## SnZrO3 (P4mm)
PBEsol results
density ρ: 6.021 g/cm^3
mean nearest-neighbour distance: 2.093 Å
lattice constant a: 4.061 Å
c: 4.314 Å
minimum pair distance r_min around Sn sites: 2.430 Å

## Mo5Al3 (I4/mcm, tetragonal)
PET-OMat-S (machine-learned potential) results
remark: without LO-TO splitting
top zone-centre optical mode: 536 1/cm

## ordered ZnS0.25Se0.5Te0.25 (Pmm2, orthorhombic), +2% uniaxial strain along [100]
PBE results
theoretical minimum direct band gap: 1.092 eV

## In2CeAs2 (P-3m1, trigonal), on the lattice of Li2CeAs2
PW91 results
DOS near EF (about ±0.2 eV): 1.010 states/eV per atom

## ordered Na0.75Li0.25S (P-6m2, hexagonal), -2% uniaxial strain along [0001]
GW (G0W0 from PBE) results
theoretical energy gap: 2.9 eV

## ordered W0.5Mo0.5C (Pmm2, orthorhombic), +1.6% uniaxial strain along [010]
PBE results
atomic volume: 11 Å^3/atom

## Sb2O3 (Fdd2)
PBE results
remark: doubtful
atomic volume: 27 Å^3/atom
measured: Sb2O3 (Fd-3m): volume 17.10 Å³/atom (diffraction)

## TaWMo6 (Pm), +0.5% biaxial strain in the (001) plane
PBEsol results
lattice constant a: 2.746 Å
b-axis length: 4.481 Å
c: 10.27 Å
density ρ: 12.40 g/cm^3
mean nearest-neighbour distance: 2.692 Å
d_min(Ta–first shell): 2.745 Å

## Co5Ni3Si2Ge2 (Pmm2, orthorhombic)
PBE results
formation enthalpy: -0.3 eV per atom

## FePtNi (I4mm, tetragonal)
EAM (force field) results
lowest ω_opt(Γ) (< 0 if imaginary): 169.7 1/cm

## Ca2HfRuO6 (I4/m, tetragonal)
LDA results
theoretical energy gap: 0.0 eV

## Sn3SSe5 (P3m1, trigonal), -3% uniaxial strain along [0001]
HSEsol results
theoretical minimum direct band gap: 1.330 eV
measured: unstrained Sn3SSe5 (alloy, P-3m1): optical gap 1.41 eV (300 K, piezoreflectance)

## ordered GaP0.5As0.5 (Pmn21, orthorhombic)
PBE0 results
theoretical energy gap: 2.6 eV
measured: GaP0.5As0.5 (alloy, F-43m): band gap 2.0 eV (300 K)

## AlCu (R-3m, rhombohedral)
rVV10 results
theoretical energy gap: 0.0 eV
measured: AlCu (body-centered orthorhombic): band gap 0 eV (metallic, no gap)

## TiTaSi4 (Amm2, orthorhombic), +1% uniaxial strain along [010]
PBEsol results
maximum distance from Ta to its first-shell neighbors: 2.926 Å
avg. transverse strain εT: -0.330 %

## cubic CaTiO3
PBE results
atomic volume: 12 Å^3/atom
measured: CaTiO3 (Pnma): volume 11.17 Å³/atom (diffraction)

## Sn2CGe (P-4m2, tetragonal)
PET-OMat-S (machine-learned potential) results
lowest ω_opt(Γ) (< 0 if imaginary): 75.25 1/cm

## Ti3Mo3Si5 (Cm, monoclinic)
PBE results
atomic volume: 15 Å^3/atom

## LuScO3 (R3m)
PBE results
hole effective mass (harmonic mean over directions): 0.898 m_e

## wurtzite CdTe (P63mc, hexagonal), -2% biaxial strain in the (11-20) plane
PBE results
theoretical energy gap: 0.9 eV
measured: CdTe (wurtzite, P63mc): band gap 1.53 eV (nanostructure, micro-photoluminescence)

## InGaCuO4 (R3m, rhombohedral)
PBEsol results
atomic volume: 12 Å^3/atom

## WMo (Cmmm)
WC results
DOS near EF (about ±0.2 eV): 0.530 states/eV per atom
avg. Fermi velocity vF: 8.012 10⁵ m/s

## WO3 (P-421m, tetragonal)
WC results
formation enthalpy: -2.2 eV per atom
measured: WO3 (P21/c): formation enthalpy -842.9 kJ/mol

## HfZr2O6 (I4/mmm), at 6 GPa
GLLB-SC results
theoretical energy gap: 6.4 eV